First-principles data

Within GLLB-SC, ordered Mg0.75Hg0.25Te [P-43m, cubic] is found to have a calculated band gap of 2.1 eV.
Cs2SeF2Br3Cl [Fmm2, orthorhombic] was studied in DFT-LDA, where its enthalpy of formation equals -1.7 eV atom⁻¹.
Within DFT (PBEsol), AlNbO4 [I4_1md, tetragonal] is found to have a long-wavelength index of refraction (isotropic average) of 2.292 and an optical anisotropy Δn (n_e − n_o) of -0.001.
ordered Ga0.5Al0.5O [R-3m, rhombohedral] (uniaxial ε_[1-100] = +2.4%, ε_⊥ = 0) was studied in DFT (PBEsol), where its lowest Γ-point phonon frequency excluding acoustic modes (imaginary reported as negative) equals 103.7 cm⁻¹.
Within r2SCAN meta-GGA, InAl4As2Sb3 [Cm] (-1% uniaxial strain along [010]) is found to have a lowest Γ-point phonon frequency excluding acoustic modes (imaginary reported as negative) of 44.74 cm⁻¹.
Mg2AgZnHg2 [C2/m, monoclinic] was studied in r2SCAN meta-GGA, where its volume per atom equals 20 Å3/atom.
Na2Te5 [C2/m, monoclinic] was studied in DFT (PBEsol), where its volume per atom equals 32 Å3/atom.
Within optB88-vdW, ReTe2 [P6_3/mmc, hexagonal] is found to have a lowest Γ-point phonon frequency excluding acoustic modes (imaginary reported as negative) of 15.01 cm⁻¹.
Measurements on GeS (orthorhombic layered, Pnma) find a band gap of 1.69 eV (80 K, optical absorption). Within r2SCAN+rVV10, GeS [R-3m] is found to have a calculated band gap of 0.3 eV.
Within BEEF-vdW, Sc2NO [R-3m, rhombohedral] is found to have an in-plane ρ_0 × λ (⊥ c) of 10.18 10⁻¹⁶ Ω m² and a ρ × λ parallel to the c axis of 14.42 10⁻¹⁶ Ω m².
In the lab, Li2O (Fm-3m) shows a refractive index of 1.644 (at 589.3 nm, 293 K). Li2O [Pnma] was studied in HSE06+BSE, where its E_B of the lowest-lying direct exciton equals 0.950 eV, its photon energy of the first optically allowed exciton resonance equals 6.558 eV and its refractive index at λ = 589 nm from the Bethe–Salpeter equation equals 1.809.
ordered Cs2Si0.5Ge0.5S3 [Cm, monoclinic] was studied in DFT (PBEsol), where its total (electronic + ionic) dielectric constant equals 8.
Within r2SCAN+D3(BJ)-ATM+SOC, Pt2Cu5Ag [I4/mmm, tetragonal] is found to have a volume per atom of 13 Å3/atom.
Zr2V2CN [P2/m, monoclinic] was studied in SevenNet-0 (machine-learned potential), where its B_0 equals 150 GPa.
Pb2MgSnSe4 [P2/m] (+2.25% uniaxial strain along [010]) was studied in HSE06 hybrid DFT, where its calculated band gap equals 0.2 eV.
Within DFT-LDA, BeCN2 [I-4m2, tetragonal] is found to have a B_0 of 133 GPa.
Li5PS [P4/mmm, tetragonal] was studied in vdW-DF-cx, where its volume per atom equals 14 Å3/atom.
In the lab, NaBF4 (Cmcm) shows a = 6.837, b = 6.262, c = 6.792 Å (diffraction, on the paper's own axes) and a density of 2.47 g/cm³ (orthorhombic, 293 K). ferruccite (NaBF4) was studied in HSE06 hybrid DFT, where its a-axis length equals 6.882 Å, its lattice constant b equals 6.246 Å, its unit cell dimension c equals 6.865 Å, its ρ_calc equals 2.471 g/cm3, its mean distance to the closest neighbouring atom equals 1.552 Å and its shortest center-to-vertex distance in the F coordination polyhedron equals 1.395 Å.
TaNbWC2 [P2/m, monoclinic] was studied in r2SCAN meta-GGA, where its B_0 equals 298 GPa.
As measured, HfSb2 (Pnnm) has a volume of 24.00 Å³/atom (diffraction). Within PET-OMat-S (machine-learned potential), HfSb2 [I4/mmm, tetragonal] is found to have a volume per atom of 23 Å3/atom.
GeSi3 [P-4m2] (+1.5% shear strain between [100] and [001]) was studied in OFR2, where its E_strained − E_unstrained equals 1.062 meV/atom and its shear stress equals 1.134 GPa.
Within r2SCAN meta-GGA, InGa2BSb4 [Pm] (+1% biaxial strain in the (001) plane) is found to have a calculated band gap of 0.0 eV.
theta-Al2O3 [C2/m] (-0.5% uniaxial strain along [010]) was studied in MS-B86bl, where its E_strained − E_unstrained equals 0.297 meV/atom and its uniaxial tensile stress (negative in compression) equals -1.746 GPa.
Ga2BiPO8 [Cmmm] was studied in SevenNet-0 (machine-learned potential), where its lowest Γ-point phonon frequency excluding acoustic modes (imaginary reported as negative) equals -190.7 cm⁻¹.